AM05 gives CdHg3STe3 (Amm2) a mean atomic volume of 33.3 Å³/atom.
DFT (r2SCAN) gives ZnWO4 (P2/c) (+2% uniaxial strain along [010], other dimensions held) a lowest zone-center optical phonon frequency (negative if imaginary) of 80.65 cm⁻¹.
SevenNet-l3i5 (machine-learned potential) gives RhNiAl2 (P4/mmm) (remark: without LO-TO splitting) a highest phonon wavenumber at q = 0 (without LO–TO splitting) of 353 cm⁻¹.
EAM (force field) predicts that TaW4 (R-3m) has a mean atomic volume of 16.2 Å³/atom.
DFT (r2SCAN) gives ZnAl2HfN4 (I-42m) a mean atomic volume of 11.8 Å³/atom.
hybrid DFT (HSE06) gives r-BN (R3m) (+2% uniaxial strain along [11-20], other dimensions held) a theoretical E_gap of 5.25 eV. In the lab, unstrained BN (3-layer polytype, R3m) shows an optical gap of 5.95 eV (8 K, micro-photoluminescence).
DFT (PBEsol) gives TiRu2 (Fd-3m) (on the lattice of TiCo2) a lowest zone-center optical phonon frequency (negative if imaginary) of -135.4 cm⁻¹.
DFT (LDA) predicts that Ta3Pt (Pm-3n) has a mean atomic volume of 16.5 Å³/atom.
BEEF-vdW gives YVS4 (P-1) a theoretical minimum direct energy gap of 1.486 eV.
DFT (LDA) gives CsSnH (Ama2) (+0.75% shear deformation between [010] and [100]) an E(ε) − E(0) of 0.012 meV/atom and a τ of 0.019 GPa.
DFT (LDA) gives ZnRh3 (I4/mmm) an enthalpy of formation of -0.23 eV/atom.
r2SCAN+SOC predicts that Be2Hg2ZnS5 (I-4m2) (-3.6% uniaxial strain along [110]) has a theoretical E_gap of 1.33 eV.
DFT (PBEsol) predicts that AgInSeS (I212121) has a mean atomic volume of 25.5 Å³/atom.
hybrid DFT (HSE06) predicts that Rb2LiBi (Cmcm) has an enthalpy of formation of -0.47 eV/atom.
PET-OMat-S (machine-learned potential) gives Ta2MnFeRu4 (I4/mmm) a mean atomic volume of 14.7 Å³/atom.
GAM gives CaCdAsH (P63mc) (remark: without LO-TO splitting) a highest phonon wavenumber at q = 0 (without LO–TO splitting) of 1201 cm⁻¹.
DFT (PBEsol) predicts that InAl3SbAs3 (P3m1) (+3% biaxial strain in the (10-10) plane) (remark: doubtful: the gap is so narrow that the bands may be crossed or inverted) has a theoretical minimum direct energy gap of 0.029 eV.
r2SCAN+D3(BJ) gives YHBr2 (P63/mmc) (-2.4% biaxial strain in the (0001) plane) (remark: without LO-TO splitting) a highest phonon wavenumber at q = 0 (without LO–TO splitting) of 1236 cm⁻¹.
DFT (PBEsol) gives Ba3Y (Cmmm) an enthalpy of formation of 0.17 eV/atom.
DFT (r2SCAN) predicts that PdTe (Cmcm) has a λ of 0.340 and a 300 K electron mean free path of 9.240 nm. Measurements on PdTe (P63/mmc) find an electron–phonon coupling constant of 0.7 (polycrystal, by McMillan's formula, McMillan formula from Tc and a Debye temperature of 200 K).
hybrid DFT (HSE06) predicts that Ta2WAl9 (Fmmm) has a mean density of states in a window of roughly ±0.4 eV centred on E_F of 0.255 states/eV per atom.
hybrid DFT (HSE06) predicts that HgTlInSnBr4 (Cm) has a lowest zone-center optical phonon frequency (negative if imaginary) of -26.81 cm⁻¹.
DFT (LDA) gives ordered Rb0.5Na0.5Br (R-3m) an incompressibility of 22 GPa.
DFT (r2SCAN) predicts that Al6AsN5 (P31m) (remark: doubtful) has a direction-averaged hole mass m_h (harmonic mean) of 1.710 m_0.
DFT (r2SCAN) gives ordered GaP0.75Sb0.25 (I-42m) a theoretical E_gap of 1.25 eV.
DFT (LDA) predicts that Cu3AsSe4 (P-43m) has an enthalpy of formation of -0.12 eV/atom. Experiment gives Cu3AsSe4 (I-42m) a formation enthalpy of -150 kJ/mol (at 298 K, by electromotive force measurements).
r2SCAN+D3(BJ) predicts that LaBiO4 (I41/a) has a mean atomic volume of 14.8 Å³/atom.
SCAN predicts that Ga5AlN4Sb2 (P3m1) has a theoretical E_gap of 0.00 eV.
DFT (PBEsol) predicts that Pd4Ni (I4/mmm) (-2% uniaxial deformation along [110]) has a lowest zone-center optical phonon frequency (negative if imaginary) of 86.47 cm⁻¹.
hybrid DFT (HSE06) predicts that Y2AlGaO4S2 (I4mm) has a mean atomic volume of 14.9 Å³/atom.
DFT (r2SCAN) predicts that ordered Hg0.375Zn0.625S (P3m1) has a lowest zone-center optical phonon frequency (negative if imaginary) of 15.97 cm⁻¹, a 300 K lattice thermal conductivity (LTC) transverse to the c axis of 1.574 W/(m K) and a κ_l,avg (300 K, no isotope scattering) of 1.166 W/(m K).
r2SCAN+D3(BJ)-ATM predicts that Hf2PtS5Se (P3m1) (+1% uniaxial deformation along [1-100]) has an E(ε) − E(0) of 1.001 meV/atom and a uniaxial stress σ (positive in tension) of 1.483 GPa.